First-principles data

PET-OMat-S (machine-learned potential) gives NbWMoC$_{3}$ (P$\bar{6}$m2) (ordering with P$\bar{6}$m2 symmetry, 0% of pairs unlike) an energy per atom referenced to the P3m1 atomic arrangement of 20.61 meV atom⁻¹.
GGA-PBEsol predicts that Pb$_{2}$HfTiO$_{6}$ (P4mm) has a wavenumber of the lowest-lying optical phonon at the Brillouin zone centre (negative if imaginary) of -65.18 1/cm, a one-third of the trace of the high-frequency dielectric tensor of 6.778 and an isotropically averaged refractive index n(λ → ∞) of 2.603.
When Ga2O3 (C2/m) is measured, the volume is 10.44 Å³/atom (273 K, diffraction). GGA-PBEsol gives Ga$_{2}$O$_{3}$ (gallium sesquioxide) (R3m) a V/N of 10 A^3/atom.
MACE-MPA-0 (machine-learned potential) gives AgPt$_{2}$BiO$_{4}$ (I4/mmm) a formation enthalpy of -0.5 eV per atom.
MACE-MPA-0 (machine-learned potential) predicts that Fe$_{7}$Co (Immm) has a VRH shear modulus G of 102.8 GPa, an isotropic Young's modulus in the Voigt–Reuss–Hill (VRH) scheme of 266.5 GPa, a Voigt-Reuss-Hill Poisson ratio ν$_{VRH}$ of 0.296, a speed of sound (longitudinal, polycrystalline) of 6.702 km/s, a shear sound speed (polycrystalline) of 3.610 km/s and a Debye temperature Θ$_{D}$ from the average sound velocity of 526.5 K.
GFN1-xTB (tight binding) predicts that GeSi$_{3}$C$_{3}$Sn (P3m1) ((0001) in-plane biaxial strain of +2%) has a V/N of 15 A^3/atom.
PET-MAD-S 1.6 (machine-learned potential) predicts that W$_{2}$Ge$_{3}$C$_{5}$ (I$\bar{4}$m2) has a bulk modulus of 193 GPa.
revPBE predicts that ScSnSe2I (I-4m2) has a CBM effective mass of 0.24 mₑ.
MACE-MPA-0 (machine-learned potential) predicts that Zn3SeTe2 (Imm2) (remark: without LO-TO splitting) has an ω$_{max}$(Γ) of 197 1/cm.
GGA-PBE gives LuAlO3 (R32) a V/N of 11 A^3/atom.
SCAN gives Pb$_{2}$ZrTiO$_{6}$ (lead zirconate titanate 50/50) (Pmm2) (remark: doubtful) a CBM effective mass of 1.13 mₑ.
PET-MAD-S 1.6 (machine-learned potential) predicts that Pd$_{6}$GeSi$_{2}$ (P$\bar{6}$) ([0001] axis strained uniaxially by -1.5%) has a V/N of 14 A^3/atom.
GGA-PBE predicts that Ta$_{2}$W$_{2}$C$_{3}$N (Fmm2) ((001) in-plane biaxial strain of -4.5%) has a maximum first-shell bond length around nitrogen of 2.208 Å and a lattice strain Δd/d$_{0}$ of the (001) planes of 2.974 %.
GGA-PBEsol gives a 2D form of Ga2SSeTe (fixed Sb2SSeTe cell) (remark: doubtful) an E$_{vac}$ − E$_{F}$ of 6.0 eV.
Experiment gives unstrained MgF2 (P42/mnm) a highest zone-centre phonon of 515 cm⁻¹ (polarized Raman scattering at room temperature). rSCAN gives fluorite magnesium difluoride (Fm$\bar{3}$m) ([110] axis strained uniaxially by -1%) (remark: without LO-TO splitting) an ω$_{max}$(Γ) of 419 1/cm.
TPSS gives ZrMoN2 (P-6m2) a formation enthalpy of -0.9 eV per atom.